Calculated properties

Compound	Space group	System	Method	Remark	Result	experiment
tetragonal CaNa2H2Cl2	P4/mmm, no. 123	-	DFT-LDA	-	volume per atom 21.3 Å³/atom	-
monoclinic MnPO3	C2/m, no. 12	-	r2SCAN meta-GGA	-	computed E_gap 3.29 eV	-
tetragonal TiZrBa2O6	P4mm, no. 99	(110) in-plane biaxial strain of -1.5%	PET-OMAD-S (machine-learned potential)	-	strain energy Es 6.478 meV atom⁻¹; average in-plane stress (tensile positive) -5.211 GPa	-
tetragonal Fe3SmSr2O8	P4/mmm, no. 123	-	PBE+U	-	formation energy from the elements -2.57 eV/atom	-
tetragonal SnZr2HfO8	P-4m2, no. 115	-	DFT (PBE)	-	hole conductivity effective mass (directional harmonic mean) 1.397 m0	-
monoclinic Pb2TeO5	C2/c, no. 15	-	LAK	doubtful: it includes the strain energy of another functional's geometry	formation energy from the elements -1.45 eV/atom	-
FeCoPd	I4mm	-	MACE-MPA-0 (machine-learned potential)	doubtful: it relaxed to a cell whose proportions differ from the given one's by over 8%	volume per atom 13.0 Å³/atom	-
WC-type NbN	-	(0001) in-plane biaxial strain of +1.5%	DFT (PBEsol)	-	density of electronic states g(E) within roughly 0.2 eV on either side of the Fermi level 0.131 states/eV per atom; strain energy Es 10.93 meV atom⁻¹; average in-plane stress (tensile positive) 10.92 GPa	-
monoclinic Mo2W2Nb	Cm, no. 8	-	r2SCAN meta-GGA	-	shortest Nb–X distance (X in the first shell) 2.762 Å; longest center-to-vertex distance in the Nb coordination polyhedron 2.783 Å	-
monoclinic GaIn3N4	Cm, no. 8	ordered, space group Cm, 46% unlike pairs	GFN1-xTB (tight binding)	-	volume per atom 16.1 Å³/atom	-
trigonal Te	P3_121, no. 152	pressure: 3 GPa	vdW-DF-C09	without LO-TO splitting	ω_max(Γ) 124 cm^-1	Te (trigonal, P3121) at ambient pressure: highest zone-centre phonon = 140 cm⁻¹ (300 K, Raman scattering)
orthorhombic GaAlN2	Pmma, no. 51	-	rev-vdW-DF2	-	formation energy from the elements -0.57 eV/atom	-
Cd8S3Te5	P3m1	+1% uniaxial strain along [0001]	DFT (PBEsol)	-	strain energy Es 0.425 meV atom⁻¹; uniaxial stress (tension positive) 0.560 GPa	-
CoAg	P-6m2	spins ferromagnetic	SCAN	-	magnetization M 0.92 μB/atom	-
tetragonal Ti2La3N3O4	I-4m2, no. 119	under uniaxial strain of -1% in the [001] direction	DFT (PBE)	-	computed smallest valence-to-conduction band gap at the same k-point 0.936 eV	-
hexagonal ZrY2Ba	P-6m2, no. 187	-	PET-MAD-S 1.6 (machine-learned potential)	-	formation energy from the elements 0.22 eV/atom	-